DFT results

PET-OMat-S (machine-learned potential) predicts that IrMn4Ta5 (P4/mmm) (-1.2% strain applied along the [110] axis) has an average volume per atom of 14.7 Å³/atom. DFT (r2SCAN) gives CaSnSeO6 (P312) an average volume per atom of 12.7 Å³/atom. hybrid DFT (HSE06) predicts that BaCaP (P4/nmm) has an average volume per atom of 30.3 Å³/atom. DFT-PBEsol gives beta-CdO4U (+1.6% strain applied along the [001] axis) an average volume per atom of 14.1 Å³/atom. Measurements on unstrained CdO4U (Cmmm) find a volume of 14.09 Å³/atom (diffraction). PET-OMat-S (machine-learned potential) predicts that B4CoNi2Pt (Pm) has an average volume per atom of 8.7 Å³/atom. DFT (r2SCAN) predicts that NbMo (Cmmm) has an average volume per atom of 16.7 Å³/atom. DFT (r2SCAN) predicts that Au2CdSiSe4 (I-42m) has an average volume per atom of 25.3 Å³/atom. rVV10 gives C9H9ClO3 (P21) (at 1 GPa) an average volume per atom of 9.3 Å³/atom. When C9H9ClO3 (P21) at ambient pressure is measured, the volume is 10.29 Å³/atom (122 K, diffraction). r2SCAN+rVV10 predicts that Fe2Te3O12 (P21/c) (remark: not the ground state) has an average volume per atom of 14.6 Å³/atom. PET-OMat-S (machine-learned potential) predicts that MoSiZr (Pnma) (-2% biaxial strain parallel to (100)) has an average volume per atom of 16.6 Å³/atom. DFT-PBEsol predicts that Hf3Mo2C2N3 (R3m) (at 5 GPa) has an average volume per atom of 10.9 Å³/atom. DFT (r2SCAN) predicts that PbSiY2 (Amm2) has an average volume per atom of 25.4 Å³/atom. hybrid DFT (HSE06) gives CaLaCu2Pb2 (P-3m1) an average volume per atom of 24.9 Å³/atom. DFT-PBEsol gives Al4AsBi5Ga2 (P3m1) (+1% biaxial strain parallel to (11-20)) an average volume per atom of 30.7 Å³/atom. revTPSS predicts that Fe3Pd (Immm) has an average volume per atom of 12.4 Å³/atom. Experiment gives Fe3Pd (Pm-3m) a volume of 13.91 Å³/atom (diffraction). DFT-PBEsol gives Ag7Au2 (I4/mmm) an average volume per atom of 16.7 Å³/atom. PET-OMat-S (machine-learned potential) predicts that L12 Pd3Sn (-1% biaxial strain parallel to (001)) has an average volume per atom of 16.3 Å³/atom. As measured, unstrained Pd3Sn (Pm-3m) has a volume of 15.71 Å³/atom (diffraction). DFT-PBEsol gives Ga2In2P5Y (Immm) an average volume per atom of 19.3 Å³/atom. hybrid DFT (HSE06) gives In3Al2Sb3As2 (Cm) (+2% biaxial strain in the (001) plane) an average volume per atom of 30.4 Å³/atom. r2SCAN+D3(BJ) gives C11H13ClN2O (P-1) (+0.5% strain applied along the [100] axis) an average volume per atom of 9.4 Å³/atom. As measured, unstrained C11H13ClN2O (P-1) has a volume of 9.93 Å³/atom (296 K, diffraction). DFT-PBE gives YMnB4 (Pbam) an average volume per atom of 9.6 Å³/atom. DFT-PBEsol predicts that Pb2CaB6O12 (R-3) has an average volume per atom of 11.9 Å³/atom. DFT (r2SCAN) predicts that Co7Ru (I4/mmm) has an average volume per atom of 11.5 Å³/atom. PET-MAD-S 1.6 (machine-learned potential) predicts that CaMgF4 (Cmcm) has an average volume per atom of 12.9 Å³/atom.